Calculated properties

Compound	Symmetry	Functional	ΔE_f [eV atom⁻¹]	experimental value
Cr3TiV2O12	P1	r2SCAN+U	-2.44	-
NbGaAl2	I4/mmm	r²SCAN	-0.46	-
Mo18O49	P2/m	r2SCAN+U	-1.91	-
NaTiVO4	P2_1/m	r²SCAN	-2.80	-
KV2O3	Cm	r2SCAN+U	-2.16	-
Rb2Tl5Mn2F11	Amm2	r²SCAN	-2.39	-
CsHfF5	P4/m	r²SCAN	-3.83	-
Sb2C6AsF9	P1	r2SCAN+rVV10	-1.61	-
Zr4Al2Pb	Cmmm	r²SCAN	-0.39	-
KCuZn2S3	P42/mmc	r²SCAN	-0.85	-
half-Heusler LiZnN	-	r2SCAN+rVV10	-0.42	formation enthalpy = -137 kJ/mol (powder, high-temperature oxide melt drop solution calorimetry)
Gd3Rh2In4	P-62m	r²SCAN	-0.66	-
TaWS	P4/nmm	PBE	-0.42	-
AcNbO4	I41/amd	HSE06	-3.22	-
GdScF6	Fm-3m	r²SCAN	-4.26	-
SmZrF7	P2_1	PBE	-3.91	-